Task: estimate the DFT-LDA result for As1 Ga1 In1 N1 [R3m].
Answer: DOS within ~0.4 eV of EF 0.277 states/eV per atom

Task: estimate the MS2 result for TiWN2 [Cm] (remark: doubtful).
Answer: DOS within ~0.4 eV of EF 0.217 states/eV per atom

Task: estimate the DFT-LDA result for the neutral point defect V_Mg (site 2 of 3) in Li1 Mg7 [P6̄m2] (under +0.5% of biaxial strain in the (0001) plane, 48-atom cell).
Answer: DOS within ~0.4 eV of EF 0.408 states/eV per atom

Task: estimate the r2SCAN meta-GGA result for C2 Ge1 Si2 Sn1 [P3m1].
Answer: DOS within ~0.4 eV of EF 0.096 states/eV per atom

Task: estimate the DFT (PBEsol) result for P substituting for N (site 3 of 3) in Ti6CN5 [P2/m] (10% P).
Answer: DOS within ~0.4 eV of EF 0.382 states/eV per atom

Task: estimate the DFT-LDA result for Pt2 Si3 V1 [Pmc2₁].
Answer: DOS within ~0.4 eV of EF 0.322 states/eV per atom

Q: What does DFT (PBEsol) give for the point defect Cu_Co (next to 4 Co, 4 Ni and 4 Pt) in Co3 Fe1 Ni3 Pt1 [P4̄m2] (1 in 12)?
A: The DOS within ~0.4 eV of EF is 1.095 states/eV per atom, the DOS spin polarization near EF is -54.34 %, the net μ_spin per cell is 38.19 μB and the highest spin moment of any atom is 2.671 μB.

Task: estimate the SCAN result for a neutral Al vacancy (site 2 of 2) in dhcp Al [P63/mmc] (36-atom cell).
Answer: DOS within ~0.4 eV of EF 0.399 states/eV per atom

Task: estimate the DFT (PBEsol) result for the point defect W_Mo (6-fold site) in C1 Hf1 Mo1 N1 [P3] (1 in 9).
Answer: DOS within ~0.4 eV of EF 0.311 states/eV per atom

Task: estimate the r2SCAN+SOC result for the neutral point defect Hf_Rh in Hf1 Rh3 [Pm3̄m] (32-atom cell).
Answer: DOS within ~0.4 eV of EF 0.774 states/eV per atom

Task: estimate the r2SCAN meta-GGA result for Al3 Co2 Rh1 [P3̄m1] (remark: doubtful).
Answer: DOS within ~0.4 eV of EF 0.344 states/eV per atom

Q: What does DFT (PBEsol) give for the point defect Al_Li (next to 4 Ag and 4 Li) in Ag2 Bi1 Li4 Pb1 [R3m] (1 in 16)?
A: The DOS within ~0.4 eV of EF is 0.178 states/eV per atom.

Task: estimate the DFT (PBEsol) result for RuCoNiPdSi8 [R3m].
Answer: DOS within ~0.4 eV of EF 0.294 states/eV per atom

Q: What does DFT (PBEsol) give for Zn substituting for Sn in AgCuSn [I4/mmm] (10% Zn)?
A: The DOS within ~0.4 eV of EF is 0.321 states/eV per atom.

Task: estimate the DFT (PBE) result for Al2 Co1 Ni1 [P2/m].
Answer: DOS within ~0.4 eV of EF 0.735 states/eV per atom, DOS spin polarization near EF -33.07 % and highest spin moment of any atom 0.739 μB

Q: What does DFT (PBEsol) give for the point defect Mo_Zr in C1 N1 Zr2 [R3̄m] (1 in 14)?
A: The DOS within ~0.4 eV of EF is 0.251 states/eV per atom.

Q: What does PBE+SOC give for Au3 Mo2 Pt3 [P4mm]?
A: The DOS within ~0.4 eV of EF is 1.515 states/eV per atom.

Task: estimate the DFT (PBEsol) result for the point defect Zr_Hf in Hf2 Pd1 [I4/mmm] (5.56% Zr).
Answer: DOS within ~0.4 eV of EF 0.645 states/eV per atom

Q: What does rSCAN give for the point defect P_C in 211 MAX phase Ti₂AlC (1 in 8)?
A: The DOS within ~0.4 eV of EF is 0.396 states/eV per atom.

Q: What does DFT-LDA give for As3 Co2 Ni2 P1 [Pmm2]?
A: The DOS within ~0.4 eV of EF is 0.593 states/eV per atom and the highest phonon frequency at q = 0 for the cell used in the calculation is 364.2 cm^-1.

Task: estimate the r2SCAN meta-GGA result for Cr1 Ge3 La1 [P6₃/mmc].
Answer: DOS within ~0.4 eV of EF 0.420 states/eV per atom, DOS spin polarization near EF 8.69 % and highest spin moment of any atom 2.152 μB
Measurements on it find an ordered moment of 1.22 μB (hexagonal BaNiO3-type, for Cr, neutron diffraction).

Task: estimate the DFT (PBEsol) result for the point defect Zr_Hf (4-fold site) in Ge2 Hf3 [P4/mbm] (8.33% Zr).
Answer: DOS within ~0.4 eV of EF 0.627 states/eV per atom

Q: What does GFN1-xTB (tight binding) give for the neutral point defect V_C (site 2 of 6) in C6 Nb1 Si5 [P3m1] (48-atom cell)?
A: The DOS within ~0.4 eV of EF is 0.337 states/eV per atom.

Q: What does DFT (PBE) give for the point defect N_C (next to 3 Si and 1 Ta) in C2 Si1 Ta1 [P3m1] (under +4.5% of biaxial strain in the (0001) plane (on the ordered crystal's own axes), 12.5% N)?
A: The DOS within ~0.4 eV of EF is 0.305 states/eV per atom.

Task: estimate the rev-vdW-DF2 result for the neutral point defect S_Te in S3 Ta1 Te1 W1 [P3m1] (24-atom cell) (remark: doubtful).
Answer: DOS within ~0.4 eV of EF 0.375 states/eV per atom

Q: What does PBE+D3(BJ) give for Ga1 In1 Te2 [Pm]?
A: The DOS within ~0.4 eV of EF is 0.406 states/eV per atom.

Task: estimate the DFT (PBEsol) result for the neutral point defect V_Mn (next to 4 Co and 4 Fe) in Co1 Fe2 Mn2 [I4mm] (25-atom cell).
Answer: DOS within ~0.4 eV of EF 1.231 states/eV per atom, DOS spin polarization near EF 37.09 %, net μ_spin per cell 41.91 μB and highest spin moment of any atom 2.396 μB

Task: estimate the DFT (PBEsol) result for Al3GaN2As2 [Fmm2].
Answer: DOS within ~0.4 eV of EF 0.163 states/eV per atom and ΔH_mix relative to Ga₂NAs (P4̄m2) and Al₂NAs (P4̄m2) -2.961 meV/atom

Task: estimate the DFT-LDA result for Hf3 Se4 Te4 Zr1 [Cm].
Answer: DOS within ~0.4 eV of EF 0.239 states/eV per atom

Task: estimate the LAK result for WMo2C3 [P-6m2].
Answer: DOS within ~0.4 eV of EF 0.183 states/eV per atom

Q: What does rSCAN give for the point defect Ga_Ge (next to 3 Ge and 1 Sn) in Ge3 Sn1 [P6₃mc] (16.7% Ga)?
A: The DOS within ~0.4 eV of EF is 0.263 states/eV per atom.

Task: estimate the DFT (PBE) result for MnP-type NiSi [Pnma].
Answer: DOS within ~0.4 eV of EF 0.288 states/eV per atom